Simulation summary

C4 Ge1 Pb3 Si1 Sn1 (space group P1) was studied in DFT-r2SCAN, where its cell volume per atom equals 18.1 Å^3/atom.
F1 La1 O3 Te1 (space group P-1) (+1% uniaxial strain along [100]) was studied in DFT-PBEsol, where its cell volume per atom equals 19.4 Å^3/atom.
Within DFT (LDA), TlAlPAs (space group P-4m2) is found to have a cell volume per atom of 24.3 Å^3/atom.
Ba2 Bi2 O2 S3 (space group C2/m) was studied in HSE12s, where its cell volume per atom equals 24.8 Å^3/atom.
Ba2 Bi1 O6 Os1 (space group R-3) (at 1.5 GPa) was studied in HISS (remark: not the ground state), where its cell volume per atom equals 15.0 Å^3/atom.
ordered In0.25Ga0.5Al0.25As (space group Pmm2) (-1.6% biaxial strain in the (001) plane) was studied in DFT-r2SCAN, where its cell volume per atom equals 23.7 Å^3/atom.
Rb2TeO3 (space group P321) (-0.75% biaxial strain in the (0001) plane) was studied in PET-OMAD-S (machine-learned potential), where its cell volume per atom equals 22.8 Å^3/atom. As measured, unstrained Rb2TeO3 (C2/m) has a volume of 22.73 Å³/atom (diffraction).
Within DFT-r2SCAN, ordered Si0.5Sn0.5 (space group Fmmm) (+0.8% biaxial strain in the (010) plane) is found to have a cell volume per atom of 28.8 Å^3/atom.
SiC (space group P-6m2) was studied in DFT (LDA), where its cell volume per atom equals 8.8 Å^3/atom. In experiments on SiC (24-layer polytype, R3m), the volume is 10.37 Å³/atom (diffraction).
Within DFT-PBEsol, Fe2AlV (space group Cmmm) is found to have a cell volume per atom of 11.3 Å^3/atom.
Within r2SCAN+rVV10+SOC, La1 Lu1 O6 Y2 (space group Pm) (-1% uniaxial strain along [100]) is found to have a cell volume per atom of 13.8 Å^3/atom.
Within DFT (LDA), SrAg5 (space group F-43m) (at 1 GPa) is found to have a cell volume per atom of 19.1 Å^3/atom. When SrAg5 (P6/mmm) at ambient pressure is measured, the volume is 21.29 Å³/atom (diffraction).
Within BEEF-vdW, ordered GeS0.5Se0.5 (space group I4_1/amd) is found to have a cell volume per atom of 22.2 Å^3/atom.
K1 Li1 O4 S1 (space group F-43m) was studied in DFT-PBEsol, where its cell volume per atom equals 16.0 Å^3/atom. Measurements on K1 Li1 O4 S1 (P63) find a volume of 14.12 Å³/atom (diffraction).
Within PET-OMat-S+D3(BJ) (machine-learned potential), Ag3 Rb3 Sb2 (space group R-3m) is found to have a cell volume per atom of 32.6 Å^3/atom.
Al1 Ga1 In1 P3 (space group Cm) was studied in GFN1-xTB (tight binding), where its cell volume per atom equals 23.1 Å^3/atom.
Heusler MgPd2In was studied in DFT-r2SCAN, where its cell volume per atom equals 16.6 Å^3/atom.
Ni1 Pd2 Sc3 (space group P4/mmm) (-2% uniaxial strain along [110]) was studied in DFT-r2SCAN, where its cell volume per atom equals 17.0 Å^3/atom.
Cu1 S2 Y1 (space group P3m1) was studied in PET-OMAD-S (machine-learned potential), where its cell volume per atom equals 19.4 Å^3/atom. Measurements on Cu1 S2 Y1 (Pnma) find a volume of 21.06 Å³/atom (diffraction).
Within HISS, Pd1 Pt3 Y4 (space group P4/mmm) is found to have a cell volume per atom of 21.2 Å^3/atom.
Within LAK, Ca1 O2 Pb1 S1 (space group P4mm) is found to have a cell volume per atom of 19.2 Å^3/atom.
Within DFT-PBEsol, B1 Ga4 N1 P4 (space group R3m) is found to have a cell volume per atom of 16.5 Å^3/atom.
Li1 N1 O1 Si1 (space group Pmmn) was studied in MACE-MPA-0+D3(BJ) (machine-learned potential), where its cell volume per atom equals 7.7 Å^3/atom.
Within AM05, Co1 In5 Y1 (space group P4/mmm) is found to have a cell volume per atom of 21.4 Å^3/atom.